DFT results

hexagonal TaRuCo in No. 194 (-3% uniaxial strain along [0001]) was studied in DFT (PBEsol), where its lowest zone-center optical phonon frequency (negative if imaginary) equals 88.55 cm⁻¹.
Within BEEF-vdW, orthorhombic MoSiB₄ in No. 71 (on the lattice of MoAlB4) is found to have an electronic density of states near the Fermi level (within about 0.2 eV) of 0.275 states/eV per atom.
Within PET-OMAD-S (machine-learned potential), tetragonal Nb₃CN₂ in No. 139 is found to have a lowest zone-center optical phonon frequency (negative if imaginary) of 112.2 cm⁻¹.
Within HSE06 hybrid DFT, rhombohedral Sc₂TeSe in No. 166 is found to have an electronic density of states near the Fermi level (within about 0.2 eV) of 0.435 states/eV per atom and a mean magnitude of the group velocity on the Fermi surface of 3.964 10⁵ m/s.
Within SCAN, monoclinic Rb₂LaYO₄ in No. 10 (remark: doubtful: it includes the strain energy of another functional's geometry) is found to have an E_f of -3.0 eV atom⁻¹.
Within v2-sregTM, trigonal HfPtSSe₃ in No. 156 (at 3 GPa) is found to have an electronic density of states near the Fermi level (within about 0.2 eV) of 0.095 states/eV per atom.
monoclinic BaN₂ in No. 15 was studied in MS1, where its volume equals 19 Å^3/atom. In experiments on it, the volume is 18.37 Å³/atom (295 K, diffraction).
Within DFT-LDA, cubic ZrPtNi₄ in No. 216 is found to have a volume of 12 Å^3/atom.